DFT results

## TiSi₂GeO₈ (P-1, #2)
DFT-PBEsol results
remark: doubtful
CBM effective mass: 1.96 mₑ

## ordered Na₀.₅Li₀.₅FeF₃ (Amm2, #38), +2% uniaxial strain along [001], other dimensions held
DFT (LDA) results
net spin moment: 0.80 Bohr magnetons per atom

## cubic PbTiO3 (Pm-3m)
PBE+rVV10L results
volume per atom: 12.4 A^3/atom
measured: PbTiO3 (P4mm): volume 12.67 Å³/atom (158 K, diffraction)

## PtSe2, sheet, on the lattice of PtS2
DFT (LDA) results
electron affinity χ: 4.23 eV

## ordered Nb₀.₇₅Ta₀.₂₅O₂ (C222, #21), -1% biaxial strain in the (100) plane
DFT-r2SCAN results
remark: doubtful
DOS within ~0.4 eV of EF: 0.181 states/eV per atom

## RbOH (rubidium hydroxide) (Cmcm, #63)
HSE06@PBE results
theoretical lowest direct bandgap: 4.975 eV

## CuGaAl (R-3m, #166)
DFT-PBEsol results
volume per atom: 15.8 A^3/atom

## Cd4HgSe5 (P3m1)
DFT-PBEsol results
E_form: -0.48 eV atom⁻¹

## half-Heusler ScNiBi (F-43m), -1.6% biaxial strain in the (001) plane
DFT-PBEsol results
volume per atom: 19.1 A^3/atom

## Be₂TaScGa₂ (P-3m1, #164), at 4 GPa
rSCAN results
DOS within ~0.2 eV of EF: 0.344 states/eV per atom

## NbMnPb (P-62m, #189), on the lattice of NbMnGe
DFT-PBEsol results
average nearest-neighbor distance ⟨dNN⟩: 2.486 Å
average Pb-site bond length (9 nearest neighbors): 2.540 Å

## Pt₃RuSiGe₃ (Pm, #6)
PET-OMat-S (machine-learned potential) results
volume per atom: 16.0 A^3/atom

## ordered W₀.₇₅Mo₀.₂₅Se₂ (P-6m2, #187), at 4 GPa
PBE+D3(BJ) results
theoretical band gap: 0.61 eV

## Ga₃PAsSb (P3m1, #156)
PBEsol+D3(BJ) results
volume per atom: 23.3 A^3/atom

## CaBi₂V₂O₉ (Aea2, #41)
PBE+U results
E_form: -2.31 eV atom⁻¹

## HfGeSi₄N₈ (Pm, #6)
DFT-PBEsol results
static εr: 9.7

## WS₂ (tungsten disulfide) (P6₃/mmc, #194), on the lattice of WSe2
rev-vdW-DF2 results
theoretical band gap: 0.63 eV
measured: unstrained WS2 (2H, P63/mmc): band gap 1.4 eV (bulk, indirect)

## Sn₂GeSe₆ (P-31m, #162), -1.2% biaxial strain in the (0001) plane
rev-vdW-DF2 results
volume per atom: 25.1 A^3/atom

## K₅LiSe₃ (P-62m, #189), at 3 GPa
r2SCANh results
theoretical band gap: 2.45 eV

## Ga₂ScAlO₆ (P1, #1), +0.5% biaxial strain in the (100) plane
PBE0+D3(BJ)-ATM results
theoretical band gap: 5.59 eV

## TiMoN2 (P-3m1), +1% biaxial strain in the (0001) plane
DFT-PBEsol results
mean Fermi speed: 3.380 10⁵ m/s
E_strained − E_unstrained: 3.708 meV/atom
average in-plane normal stress (+ tensile, − compressive): 6.465 GPa

## CeIr₂P₂ (P4/nmm, #129)
DFT-PBEsol results
remark: doubtful
DOS within ~0.2 eV of EF: 0.683 states/eV per atom

## ordered W₀.₅Mo₀.₅S₂ (P-6m2, #187), -1.2% uniaxial strain along [11-20]
PBE+D3(BJ) results
frequency of the lowest Γ-point optical mode (negative values denote imaginary frequencies): 33.79 cm⁻¹
relative permittivity εr (electronic contribution, averaged over directions): 12.13
orientationally averaged refractive index in the long-wavelength limit: 3.484

## Y₃Si₆N₁₁ (P4bm, #100)
DFT-PBEsol results
ρ: 4.129 g/cm^3
average nearest-neighbor distance ⟨dNN⟩: 1.812 Å
a-axis lattice constant: 9.889 Å
c lattice constant: 4.847 Å
average Si-site bond length (4 nearest neighbors): 1.729 Å

## ordered In₀.₅Ga₀.₅P (P3m1, #156)
DFT-r2SCAN results
theoretical band gap: 1.06 eV
measured: In0.5Ga0.5P (alloy, F-43m): band gap 1.9 eV (295 K)

## SiSn (C2/c)
RPBE results
E_form: 0.12 eV atom⁻¹

## AlGa₂N₃ (Imm2, #44), +1.5% biaxial strain in the (001) plane, other dimensions held
PET-OMat-S (machine-learned potential) results
E_strained − E_unstrained: 6.129 meV/atom
average in-plane normal stress (+ tensile, − compressive): 5.572 GPa

## NiAs-type chromium antimonide
r2SCAN+rVV10 results
net spin moment: 1.44 Bohr magnetons per atom

## ReWS₂Se₂ (P-6m2, #187), -1% uniaxial strain along [1-100]
PBE+D3(BJ) results
volume per atom: 18.0 A^3/atom

## Cr₃SnN (R-3m, #166), -1% biaxial strain in the (11-20) plane
DFT-PBE results
c lattice constant: 6.796 Å
ρ: 7.835 g/cm^3
average nearest-neighbor distance ⟨dNN⟩: 2.129 Å
shortest center-to-vertex distance in the Cr coordination polyhedron: 1.959 Å
longest Cr bond length in the first coordination shell: 1.976 Å
strain along the (11-20) plane normal: 0.707 %

## Cu₆SnSb (Pmm2, #25)
DFT-PBE results
volume per atom: 14.8 A^3/atom

## SiIn (I-4m2, #119)
DFT (LDA) results
E_form: 0.38 eV atom⁻¹